Calculated properties

* monoclinic BaCuO₆Os (C2): r2SCAN meta-GGA electron mass (along b) 4.3 m_e, electron mass (at 4° from a) 4.5 m_e, electron mass (at 4° from the normal to the ab plane) 13 m_e
* szomolnokite (FeSO₄·H₂O) (C2/c): r²SCAN+U field gradient Vzz (Fe) 17.8 ×10²¹ V/m², field gradient's asymmetry (Fe) 0.17, field gradient Vzz (H) 3.35 ×10²¹ V/m², field gradient's asymmetry (H) 0.07, quadrupole coupling size (H) 0.231 MHz, highest NQR line (H) 0.178 MHz
* tetragonal AuCaGe₂Zn (I-4m2): r2SCAN meta-GGA states at the Fermi level 0.20 per eV per atom
* monoclinic AgCl₈K₂Np (P2/m): r²SCAN+U sizes of spin moments (with spin-orbit coupling, Ag) 0.38 μB, sizes of spin moments (with spin-orbit coupling, Np) 2.70 μB, net spin moment (with spin-orbit coupling) 1.88 μB per formula unit
* tetragonal CaFLiNb₂O₆ (I-4m2): r2SCAN meta-GGA electron density of states mass 1.5 m_e, effective density of conduction states at 300 K 4.8e+19 per cm³, distance to the next conduction band 0.03 eV, hole mass 1.4 m_e, hole density of states mass 2.6 m_e, effective density of valence states at 300 K 1.1e+20 per cm³
* triclinic CuO₈S₂Sn (P-1): r²SCAN shifted to the HSE06 gap refractive index at long wavelengths 1.82, electronic permittivity 3.32, refractive index at 589 nm 1.85, birefringence at long wavelengths 0.093, birefringence at 589 nm 0.106, Abbe number 40
* hexagonal Ga₂Se₃ (P6₁22): r²SCAN+rVV10 shifted to the HSE06 gap refractive index at long wavelengths 2.63, electronic permittivity 6.90, refractive index at 589 nm 2.85, birefringence at long wavelengths 0.167, birefringence at 589 nm 0.191, onset of direct absorption at 1 per μm 2.61 eV [measured: Ga2Se3 (F-43m): refractive index = 2.7 (Wemple-DiDomenico fit to the index from reflectance below the gap); Ga2Se3 (phase not stated): electronic permittivity = 8.9]
* monoclinic Bi₂Mg₈Sn (C2/m): r2SCAN meta-GGA electrons per atom (filled shells, Bi 6p) 4.5, band centre from the Fermi level (filled shells, Bi 6p) -3.03 eV